First-principles data

crystal  symmetry  case  method  remark  VBM depth below vacuum [eV]  observed
ilmenite-type magnesium metagermanate  R-3  (0001) slab, film thickness 13.9 Å  GGA-PBE  -  5.77  -
α-germanium monoselenide  Pnma  two-dimensional structure, number of layers: 2  DFT-LDA  -  4.80  GeSe (orthorhombic layered, Pnma): ionisation energy = 5.48 eV (XPS)
InGa2Sb3  I-4m2  (100) slab, film thickness 6.6 Å  r²SCAN  -  4.73  -
TiSiC2  P3m1  (11-20) slab, film thickness 9.7 Å  GGA-PBE  -  4.22  -
MgZnO2  P3m1  (11-20) surface, 4.9 Å film  optB86b-vdW  -  5.86  -
strontium cerium oxide (SrCeO3)  P3m1  (11-20) slab, film thickness 5.8 Å  HSE  -  5.10  -
ordered Si2.5Ge1.5C  Cm  (010) slab, film thickness 3.5 Å  r²SCAN  -  5.13  -
ordered Sn0.5Ge0.5Se  Pmc21  two-dimensional structure, 1-layer slab  rVV10  doubtful  4.92  -
HfSiC2  R3m  (11-20) surface, 9.9 Å film  HSE06@PBE  -  4.12  -
TiSiO4  Cmmm  (100) surface, 12.6 Å film  PBEsol+U  -  7.71  -
ordered Hf0.5Zr0.5O2  I41/a  (110) slab, film thickness 7.1 Å  GGA-PBEsol  -  5.85  -
GST-124 (GeSb2Te4)  -  two-dimensional structure  r²SCAN  doubtful  4.66  -